Simulation summary

Task: estimate the GFN1-xTB (tight binding) result for Ga₅AlN₆ [Cm] (+1.2% biaxial strain in the (001) plane).
Answer: energy relative to the unstrained cell 2.418 meV/atom and mean in-plane stress, positive in tension 2.465 GPa

Task: estimate the DFT (r2SCAN) result for BP [P6̄m2] (remark: doubtful: the k-points may have missed a band edge, or a crossing of bands).
Answer: hole mass (harmonic mean over directions) 0.379 m_e

Q: What does LAK give for HfZr₂GeO₈ [Amm2]?
A: The computed band gap is 3.39 eV.

Q: What does DFT (r2SCAN) give for Ga2PAs [Pmn21] (-2% biaxial strain in the (001) plane)?
A: The hole mass (harmonic mean over directions) is 0.191 m_e, the energy relative to the unstrained cell is 7.748 meV/atom and the mean in-plane stress, positive in tension is -2.962 GPa.

Q: What does revTPSS give for Cd3BiPAs2 [P-6m2] (remark: doubtful: it includes the strain energy of another functional's geometry)?
A: The formation energy is 0.18 eV per atom.

Task: estimate the rSCAN result for Ta₃VN₄O₄ [Cm].
Answer: formation energy -1.98 eV per atom

Q: What does DFT-PBE give for VAl₂Sn₃ [C222₁]?
A: The volume is 22.0 Å³ per atom.

Task: estimate the DFT-PBEsol result for Ag5CuSn2 [Pm].
Answer: density of states within about 0.2 eV of the Fermi level 0.271 states/eV per atom

Experimentally, ZrO2 (tetragonal, P42/nmc) has a smallest direct gap of 5.87 eV (film, nanostructure, 5 nm layers in Al2O3 nanolaminate, Al2O3 absorption subtracted, optical transmission and reflection).
Task: estimate the optB88-vdW result for ZrO2 [P42/nmc] (+3.6% biaxial strain in the (001) plane).
Answer: computed smallest direct gap 3.302 eV

Q: What does PET-OMAD-S (machine-learned potential) give for TiSi₂N₄ [Cc]?
A: The formation energy is -1.18 eV per atom.

Q: What does DFT-PBE give for TaMo₅ [Cmmm] (+2% biaxial strain in the (001) plane)?
A: The volume is 16.6 Å³ per atom.

Task: estimate the B3PW91 result for PbGeP₂ [P3m1] (remark: doubtful: the step to a band edge, which was taken from another method's bands, may not hold here).
Answer: computed smallest direct gap 1.297 eV

Q: What does DFT-PBEsol give for ZnSiN₂ [P3m1]?
A: The elastic constant C13 is 91.33 GPa, the elastic constant C33 is 401.7 GPa and the elastic constant C44 is 73.35 GPa.

Q: What does r2SCAN+D3(BJ) give for CuAu-ordered AlGaN₂ [P4̄m2] (-1% biaxial strain in the (001) plane) (remark: without LO-TO splitting)?
A: The highest zone-center phonon is 730 cm⁻¹.

Task: estimate the AM05 result for Ga₃AlP₂As₂ [Cm] (remark: doubtful: it includes the strain energy of another functional's geometry).
Answer: formation energy -0.38 eV per atom

Task: estimate the rev-vdW-DF2 result for GeBi₂Sb₂Te₇ [P3̄m1] (+1% biaxial strain in the (0001) plane).
Answer: strain normal to the (0001) plane -1.122 %

Task: estimate the PET-OMat-S (machine-learned potential) result for AuCuSn₂ [P6̄m2] (-2% uniaxial strain along [1-100]).
Answer: energy relative to the unstrained cell 1.318 meV/atom and uniaxial stress, positive in tension -0.973 GPa

Task: estimate the PBE0@PBE result for Zn₂GaAl₃O₈ [Cm] (-4.5% biaxial strain in the (010) plane).
Answer: computed band gap 5.47 eV

Q: What does SevenNet-l3i5 (machine-learned potential) give for NiZnSn2 [P-3m1]?
A: The lowest optical phonon at the zone centre (negative if imaginary) is 88.40 cm⁻¹.

When Ba2CoMoO6 (Fm-3m) is measured, the ordered moment is 2 μB (for Co, 4 K, neutron diffraction).
Q: What does DFT (r2SCAN) give for double perovskite Ba₂CoMoO₆?
A: The density of states within about 0.2 eV of the Fermi level is 0.463 states/eV per atom, the spin polarisation near the Fermi level is -100 % and the largest spin moment on one atom is 2.645 μB.

Q: What does SevenNet-l3i5 (machine-learned potential) give for BaPbF₄ [R3̄m]?
A: The formation energy is -3.17 eV per atom.

Task: estimate the DFT-PBE result for Ba₂PbSnO₆ [P4/mmm].
Answer: lowest optical phonon at the zone centre (negative if imaginary) -127.9 cm⁻¹

Q: What does DFT-PBE give for TbPrNi2Zn [C2/m]?
A: The formation energy is -0.39 eV per atom.

Q: What does DFT-PBE give for ReO3-type WO₃ (+2.4% uniaxial strain along [111], other dimensions held)?
A: The mean distance to the nearest neighbour is 1.929 Å, the shortest distance from W to its first shell of neighbours is 1.929 Å and the longest distance from W to its first shell of neighbours is 1.929 Å.